According to PET-MAD-S 1.6 (machine-learned potential), B2 ScRu has a formation energy of -0.57 eV per atom. In experiments on it, the formation enthalpy is -89 kJ/mol (powder, direct synthesis calorimetry). At the revTPSS level, Nb4TaVC2N4 (space group Cm, monoclinic) (remark: doubtful: it includes the strain energy of another functional's geometry) shows a formation energy of -0.91 eV per atom. According to DFT-LDA, a two-dimensional crystal of PbSnBr4 (space group C2/m, monoclinic) (1 layer) (remark: doubtful: it includes the strain energy of another functional's geometry) has a formation energy of -1.02 eV per atom. At the DFT (PBEsol) level, ordered Hf1.5Ti1.5MoN2 (space group C2, monoclinic) shows a formation energy of -1.18 eV per atom. According to r2SCAN meta-GGA, VCr2AlO6 (space group R3, rhombohedral) (remark: not the ground state; doubtful: it includes the strain energy of another functional's geometry) has a formation energy of -2.68 eV per atom. According to DFT-LDA, ordered In0.6Al0.2Ga0.2As0.2Sb0.8 (space group Cm, monoclinic) has a formation energy of -0.15 eV per atom. According to PET-OMat-S (machine-learned potential), HfZrN (space group Pmn2_1, orthorhombic) has a formation energy of -1.30 eV per atom. According to r2SCAN meta-GGA, Cs2SeBr6 (space group Fm-3m) has a formation energy of -1.22 eV per atom.